First-principles data

1. cubic CsLiLaRuO6 (F-43m): r²SCAN average volume per atom 16 Å3/atom
2. tetragonal titanium nitride (Ti4N3) (I4/mmm), at 5 GPa: GGA-PBEsol reflectance at 589 nm 55.77 %, 589 nm refractive index 2.697, imaginary refractive index (589 nm) 3.275, 193 nm refractive index 2.020, imaginary refractive index (193 nm) 1.806
3. monoclinic C8H8N2O2 (C2/c), at 4.5 GPa: HISS CBM effective mass 1.20 m₀
4. anti-La2O3-type Mg3N2: HSE06 CBM effective mass 0.20 m₀
5. β-BiFeO3 (Pnma): GGA-PBEsol (remark: not the ground state) magnetization M 0.7 μB/atom; vs lab value: BiFeO3 (perovskite): saturation moment per atom 0.01 μB (in a saturating field, 5 K, weak ferromagnetism of canted antiferromagnet, epitaxial film, SQUID magnetometry)
6. rhombohedral CdZn5S4Te2 (R3): GGA-PBEsol lowest optical phonon frequency at Γ (imaginary shown as negative) 50.60 1/cm
7. monoclinic In3AlN3As (Pm), biaxially strained by -1.2% in the (100) plane: GGA-PBEsol average volume per atom 17 Å3/atom
8. monoclinic magnesium niobium selenide (Mg3Nb2Se8) (C2/m): SevenNet-l3i5 (machine-learned potential) (remark: without LO-TO splitting) top zone-centre optical mode 302 1/cm
9. monoclinic C22F14 (P2_1/c), biaxially strained by -3% in the (010) plane, cell otherwise fixed: r2SCAN+D3(BJ) calculated minimum direct energy gap 0.424 eV; vs lab value: C22F14 (P21/c): band gap 2.5 eV (film, 10 nm)
10. trigonal In2Al4As3Sb3 (P3m1): vdW-DF2 formation energy -0.3 eV per atom
11. monoclinic Ti2NbSiGe5 (C2), at 4 GPa: HSE03 calculated electronic band gap 0.0 eV
12. orthorhombic strontium carbide (Sr3C) (Cmme): optB88-vdW average volume per atom 37 Å3/atom